DFT results

niobium tungsten telluride (NbWTe4) (No. 187), +2% uniaxial strain along [1-100] / rev-vdW-DF2 / DOS within ~0.2 eV of EF: 0.571 states/eV per atom / strain-induced change in total energy: 3.052 meV per atom / stress along the uniaxial loading direction (positive for tension): 1.983 GPa
Zr2NiAuIn (Cmmm), +2.4% shear strain between [001] and [010] / PBE / DOS within ~0.2 eV of EF: 0.588 states/eV per atom
ordered Li3P0.5As0.5 (No. 187) / PBE / hole conductivity effective mass (directional harmonic mean): 0.519 mₑ
copper zinc oxide (CuZn3O4) (No. 38) / PBE / calculated density: 5.473 g/cc / average nearest-neighbour interatomic distance: 1.986 Å / lattice parameter along the a axis: 3.248 Å / b lattice parameter: 6.515 Å / length of lattice vector c: 9.283 Å / Cu-site bond length averaged over the 4 nearest neighbours: 2.000 Å
AuAlPCl (R3m) / PBE+D3(BJ) / mean atomic volume: 19.3 A^3/atom
rock salt AgF, -1% biaxial strain in the (110) plane / PBE (remark: doubtful) / DOS within ~0.2 eV of EF: 0.179 states/eV per atom
intermetallic AgAl (No. 187), +2% biaxial strain in the (0001) plane / EAM (force field) (remark: doubtful: it relaxed to a cell whose proportions differ from the given one's by over 8%) / mean atomic volume: 17.3 A^3/atom [experimental value: unstrained AgAl (R-3m): volume = 17.18 Å³/atom (diffraction)]
ordered Ba0.5Ca0.5ZrO3 (No. 123), on the lattice of BaSrZr2O6 / PBEsol / second-order elastic constant C33: 317.3 GPa / second-order elastic constant C44: 50.99 GPa
zirconium niobium nitride (Zr2NbN3) (No. 71) / PBE / DOS within ~0.2 eV of EF: 0.358 states/eV per atom
zirconium niobium nitride (ZrNbN2) (No. 187), +4.5% uniaxial strain along [11-20] / PW91 / DOS within ~0.2 eV of EF: 0.444 states/eV per atom / mean carrier speed at the Fermi energy: 4.112 10⁵ m/s
gallium aluminum arsenide (Ga2AlAs3) (No. 156), +1.2% biaxial strain in the (0001) plane / PBEsol / hole conductivity effective mass (directional harmonic mean): 0.133 mₑ / strain-induced change in total energy: 3.089 meV per atom / average in-plane normal stress (+ tensile, − compressive): 1.878 GPa
ordered SrTi0.5Hf0.5O3 (No. 38) / PBE / formation enthalpy: -3.26 eV atom⁻¹
iron cobalt nickel boride (FeCo2NiB2) (No. 42), -3% biaxial strain in the (100) plane / PET-OMat-S (machine-learned potential) / mean atomic volume: 8.5 A^3/atom
rutile-type F2Zn / HSE03 / calculated band gap Eg: 5.76 eV [experimental value: band gap = 7.0 eV]
ordered Sn0.5Ge0.5Si2N4 (No. 6) / GFN1-xTB (tight binding) / mean atomic volume: 11.8 A^3/atom
O3SiSn, atomically thin sheet / WC / E_vac − E_VBM: 5.62 eV